DFT results

At the rigid-ion Morse (force field) level, ordered Ba$_{0.5}$Sr$_{0.5}$TiO$_{3}$ (Fm-3m) shows a volume of 12.5 Å^3/atom. At the DFT (PBEsol) level, Pt2GeSi (Pmc21) (+2% biaxial strain in the (001) plane) shows a volume of 15.9 Å^3/atom. According to PET-OMAD-S (machine-learned potential), Zr$_{2}$HfN$_{3}$ (Cm) (+1.2% uniaxial strain along [001]) has a volume of 11.7 Å^3/atom. At the DFT (LDA) level, NiCo$_{3}$Si$_{4}$ (R3) shows a volume of 10.4 Å^3/atom. At the DFT (PBE) level, Al$_{2}$Ca$_{3}$N$_{4}$ (C2/c) (+2% uniaxial strain along [001]) shows a volume of 13.7 Å^3/atom. When unstrained Al2Ca3N4 (C2/c) is measured, the volume is 13.42 Å³/atom (293 K, diffraction). According to MACE-MPA-0 (machine-learned potential), PbSnSi$_{2}$O$_{8}$ (Pm) has a volume of 10.7 Å^3/atom. At the DFT (PBEsol) level, ordered Ga$_{0.75}$Al$_{0.25}$Sb (Pmm2) (+0.75% uniaxial strain along [010]) shows a volume of 28.9 Å^3/atom. At the DFT (PBEsol) level, Pt5InSi (P4/mmm) shows a volume of 15.7 Å^3/atom. At the DFT (PBEsol) level, ordered SnS$_{1.75}$Te$_{0.25}$ (R3m) (+1% biaxial strain in the (0001) plane) shows a volume of 24.6 Å^3/atom. At the rigid-ion Morse (force field) level, GeSi2O6 (C2) shows a volume of 13.7 Å^3/atom. According to GFN1-xTB (tight binding), diamond cubic silicon (Fd-3m) has a volume of 22.0 Å^3/atom. Measurements on it find a volume of 20.02 Å³/atom (298 K, diffraction). According to DFT (PBE), ordered GaP$_{0.25}$As$_{0.25}$Sb$_{0.5}$ (Cm) (-1% biaxial strain in the (001) plane) has a volume of 25.6 Å^3/atom. According to DFT (PBEsol), ordered Sn$_{1.5}$Si$_{1.5}$P$_{4}$ (P-6) (at 1.5 GPa) has a volume of 24.0 Å^3/atom. According to CHGNet 0.3.0 (machine-learned potential), ordered Ge$_{0.125}$Si$_{0.875}$ (R3m) (-2% biaxial strain in the (0001) plane) has a volume of 20.3 Å^3/atom. According to DFT (PBE), geikielite (MgTiO3) (R-3) has a volume of 10.5 Å^3/atom. As measured, it has a volume of 10.25 Å³/atom (diffraction). According to MACE-MPA-0+D3(BJ) (machine-learned potential), Al$_{3}$YN$_{4}$ (Cmmm) (+1.5% biaxial strain in the (001) plane) has a volume of 10.1 Å^3/atom. At the PET-MAD-S 1.6 (machine-learned potential) level, NiAgIn3 (P3m1) (+0.5% biaxial strain in the (10-10) plane) shows a volume of 19.9 Å^3/atom. At the DFT (LDA) level, ZnHgCdTe$_{3}$ (Imm2) shows a volume of 31.2 Å^3/atom. According to rigid-ion Morse (force field), ordered Sn$_{0.5}$Si$_{0.5}$O$_{2}$ (Pnc2) (remark: doubtful: it relaxed to a cell whose proportions differ from the given one's by over 8%) has a volume of 10.5 Å^3/atom. At the DFT (PBEsol) level, ordered Pt$_{2}$Si$_{0.5}$Ge$_{0.5}$ (P-6m2) shows a volume of 15.0 Å^3/atom. At the PBE+D3 level, dicopper tin trisulfide (Cc) (-0.8% biaxial strain in the (100) plane) shows a volume of 20.0 Å^3/atom. In experiments on unstrained Cu2SnS3 (Cc), the volume is 20.11 Å³/atom (diffraction). According to revPBE+D3(BJ), β-cristobalite-type germania (I-42d) has a volume of 15.5 Å^3/atom. In experiments on GeO2 (P42/mnm), the volume is 9.23 Å³/atom (diffraction). According to DFT (LDA), indium antimonide-I has a volume of 34.0 Å^3/atom. In experiments on InSb (F-43m), the volume is 34.12 Å³/atom (diffraction). According to DFT (PBEsol), Sn$_{8}$Cu$_{5}$Au$_{3}$ (Pm) (+2% uniaxial strain along [001]) has a volume of 20.0 Å^3/atom.